DFT results

We ran DFT (r2SCAN) on Cd₂Cl₂Cs₃F₅ (space group I4/mmm) and found that its density is 4.82 g/cm³, its energy above competing phases is 18 meV/atom and its cohesive energy is 3.42 eV/atom.
When Rh₂Se₄Zn (space group Fd-3m) is calculated with DFT-PBEsol, the density is 6.96 g/cm³.
When the (1 0 0) face of In₂Pt (space group I4/mcm) is calculated with DFT-PBE, the work function is 3.90 eV.
We ran DFT (r2SCAN) on BaLa3Al4Ge2 (space group Amm2) and found that its energy above competing phases is 37 meV/atom and its states at Fermi level is 0.33 per eV per atom.
We ran DFT (r2SCAN) on C₄CoSc₃ (space group Immm) and found that its volume is 11.0 Å³ per atom. When it is measured, the volume is 11.11 Å³/atom (293 K, diffraction).
When Ba4IrPt3 (space group P-3m1) is calculated with DFT (r2SCAN), the net moment is 0.00 μB per atom.
We ran DFT (r2SCAN) on GdLa₂LuO₆ (space group P2₁/c) (remark: the magnetic order is undecided) and found that its largest atomic moment is 6.84 μB, its magnetisation is 0.54 T and its lead of parallel spins over the best other order is 0.0 meV per magnetic atom.
When F₄O₂RbTl₃ (space group Pmc2₁) is calculated with r2SCAN+rVV10, the density is 7.96 g/cm³ and the cohesive energy is 3.51 eV/atom.
When BBiO₃ (space group R-3c) is calculated with hybrid DFT (HSE06), the calculated band gap is 3.73 eV.
When KNdTe4 (space group P4/nbm) is calculated with r2SCAN+rVV10 (remark: 4f moments left out), the net moment is 0.00 μB per atom.
When CsScTe₂ (space group R-3m) is calculated with hybrid DFT (HSE06), the calculated least direct gap is 2.15 eV.
When the (100) surface of Ti4Ni4Si7 (space group I4/mmm) is calculated with DFT (r2SCAN) (remark: on (100), nearest to Si and Ti), the energy of H2's fragments side by side in r2SCAN is -1.43 eV.
We ran DFT-PBE on AcNi₂ (space group P6/mmm) and found that its energy of formation is -0.27 eV per atom.
When interstitial H in HfSnGeO6 (space group P312) is calculated with the study of a defect (r2SCAN, against HSE06's band edges), the defect's formation energy in mid-gap, under the growth that favours it is 0.15 eV and the formation energy of interstitial H⁺ at the valence-band top, from H2 gas is -2.55 eV.
We ran Quantum ESPRESSO (PBE, equivalent core) on the dimer-reconstructed surface with NC–Si–CH₂–Si(O)(O)–F units at an applied strain of −1% and found that its O 1s shift is -0.22 eV and its Si 2p shift of the right atom is 3.64 eV.
When the (1 1 0) face of IrLa (space group Pm-3m) is calculated with DFT-PBE, the work function is 3.09 eV.
We ran r2SCAN+rVV10 on Lu3InTe5 (space group P21/m) and found that its density is 7.25 g/cm³.
We ran DFT (r2SCAN) on Ca₂S₄Ti (space group Cmmm) and found that its calculated band gap is 1.00 eV.
We ran DFT (r2SCAN) on CoGaY₂ (space group Fm-3m) and found that its energy of formation is -0.41 eV per atom.
When Cl₆HoSc (space group F222) is calculated with r2SCAN+rVV10 (remark: 4f moments left out), the net moment is 0.00 μB per atom.
When the (1 1 0) face of NiSc (space group Pm-3m) (no spin) is calculated with DFT (r2SCAN), the surface energy is 1.45 J/m².
We ran r2SCAN+rVV10 on NiPdIn2 (space group Fm-3m) and found that its energy of formation is -0.33 eV per atom.
We ran DFT (r2SCAN) on scheelite-type NaO₄Tc (space group I4₁/a) and found that its density is 3.74 g/cm³, its energy above competing phases is -143 meV/atom and its cohesive energy is 4.89 eV/atom.
We ran our DFT code (PBEsol) on HfO2: monoclinic HfO2 with 1 C and 2 N added, and 2 O removed, structure 1e8207 and found that its energy from the start is -3.34 eV.
We ran DFT (r2SCAN) on B₄CO₄ (space group I-4) and found that its volume is 6.7 Å³ per atom.
When InNa₃O₈V₂ (space group C2/m) is calculated with DFT (r2SCAN), the volume is 13.2 Å³ per atom.
We ran HSE (25% exact exchange in Si, 33% in Ge) defect energies with mass action on Si grown at 1200 °C and doped with Ga to 10^20.5 cm⁻³ (remark: in holes, at the solubility limit) and found that its log10 of the doping limit per cm³ is 20.06.
We ran r2SCAN+rVV10 on CClY (space group C2/m) and found that its volume is 19.7 Å³ per atom.
We ran DFT (r2SCAN) on CaO2 (space group I4/mmm) and found that its volume is 12.0 Å³ per atom.
We ran r2SCAN+rVV10 on BrCrTe (space group Pmmn) (remark: the magnetic order is undecided) and found that its largest atomic moment is 3.06 μB, its magnetisation is 0.45 T, its size of the spin polarisation at Fermi level is 66 % and its lead of parallel spins over the best other order is 1 meV per magnetic atom.
We ran our DFT code (r2SCAN) on 350 °C-annealed GaSb with an AlSb content of 40% and beryllium doping of 10^18.2 cm⁻³ (growth conditions: 400 °C, anion share 0.85, 10^−3 bar hydrogen) and found that its log10 of the holes per cm³ is 18.20, its acceptor level is 0.0177 eV and its supersaturation is -0.560 eV.
We ran band alignment in G0W0 (on r2SCAN's bands) on the (11-20) face of ordered BeTe₀.₅Se₀.₅ (space group R3m) and found that its ionisation energy by G0W0 is 6.32 eV and its electron affinity by G0W0 at the most stable face is 3.22 eV.